DFT-r2SCAN run on Hf5MoCo4 (P4/mmm) finished: magnetic moment = 0.33 μB per atom
DFT-PBEsol run on rock-salt scandium monoantimonide finished: volume = 24.5 Å³ per atom; vs experimental value: volume = 25.14 Å³/atom (diffraction)
TASK run on BiRh₂AsS₂ (No. 4) finished: hole mass (harmonic mean over directions) = 0.382 m_e
WC run on Ge₄RuP₄ (No. 1) (remark: doubtful) finished: electron effective mass = 0.23 electron masses
AM05 run on higher manganese silicide Mn₄Si₇, ε_[001] = +1.6%, uniaxial finished: calculated smallest direct gap = 0.774 eV; vs experimental value: Mn4Si7 (P-4c2): smallest direct gap = 0.9 eV (film, optical absorption)
DFT-PBEsol run on MoZrN₂ (No. 166) finished: formation energy = -1.14 eV per atom
DFT-PBEsol run on Ni₉Pt₂Co (No. 164), -1% (0001) biaxial strain finished: lattice constant a = 4.988 Å, lattice constant c = 6.200 Å, density = 12.15 g/cm³, mean distance to the nearest neighbour = 2.471 Å, shortest distance from Co to its first shell of neighbours = 2.468 Å, longest distance from Co to its first shell of neighbours = 2.494 Å
DFT-r2SCAN run on Cd₄MgSe₂Te₃ (No. 160) finished: formation energy = -0.72 eV per atom
SCAN0 run on GaCd₂AuS₄ (No. 121), cell parameters taken from AgCd₂GaS₄ finished: calculated band gap = 2.19 eV
GW (G₀W₀@HSE06) run on Ga₃In₂As₅ (No. 44), +3% (001) biaxial strain finished: calculated band gap = 0.60 eV; vs experimental value: Ga0.6In0.4As (alloy, F-43m): band gap = 0.9 eV (polycrystal, direct, n-type, extrapolated to 0 K, optical absorption)
PET-OMat-S (machine-learned potential) run on PdNi₂Co₃FeMn (No. 12) finished: shear modulus (Hill average) = 77.97 GPa, Young's modulus (Hill average) = 202.5 GPa, highest zone-centre vibration of the computed cell = 300.0 cm⁻¹, energy relative to the P-1 order = -2.984 meV/atom, Poisson's ratio (Hill average) = 0.299, longitudinal speed of sound in a polycrystal = 5.494 km/s
B1WC run on Cs₂MnF₆ (caesium hexafluoromanganate(IV)) (No. 164) finished: largest spin moment on one atom = 2.814 μB
DFT-HSE06 run on Tl₄Rh₃ (No. 166) finished: calculated band gap = 0.00 eV
DFT-HSE06 run on Mn4C2PSe (P-6m2) (remark: doubtful) finished: shear modulus (Hill average) = 49.25 GPa, Young's modulus (Hill average) = 126.6 GPa, elastic constant C11 = 156.1 GPa, elastic constant C12 = 70.69 GPa, elastic constant C13 = 62.08 GPa, elastic constant C33 = 183.1 GPa
LAK run on SnO (tin(II) oxide) (No. 29) finished: hole mass (harmonic mean over directions) = 0.846 m_e, median energy of the optical transitions = 4.655 eV
PBEsol+DMFT run on NbRb₂Br₂I₄ (No. 12) finished: calculated band gap = 0.00 eV
DFT-PBEsol run on VSn₂In₃Ca₃O₁₄ (No. 150) finished: calculated band gap = 1.43 eV
DFT-PBEsol run on Zn₄LiAs₃ (No. 166) finished: calculated band gap = 0.00 eV
HSE12s run on Ga₇P₂As₄Sb (No. 160) finished: volume = 22.9 Å³ per atom
DFT-PBEsol run on Cs4TlSb3 (Pmm2) finished: formation energy = -0.38 eV per atom
DFT-r2SCAN run on WMoC₂ (No. 187), cell parameters taken from NbMoC₂ finished: mean distance to the nearest neighbour = 2.231 Å, mean distance from the W site to its 6 nearest neighbours = 2.230 Å
HSE06+D3(BJ) run on C₇H₅Br₂NO₂ (No. 2), uniaxial ε_[010] = +2%, ε_⊥ = 0 finished: calculated smallest direct gap = 3.765 eV, hole mass (harmonic mean over directions) = 2.593 m_e
vdW-DF3-opt2 run on Ca₄P₂ClI (No. 166) (remark: doubtful: it includes the strain energy of another functional's geometry) finished: formation energy = -1.71 eV per atom
r2SCAN+rVV10 run on AlMn₃B₄ (No. 47), +2% (001) biaxial strain finished: density of states within about 0.2 eV of the Fermi level = 0.498 states/eV per atom, spin polarisation near the Fermi level = -45.94 %, largest spin moment on one atom = 2.672 μB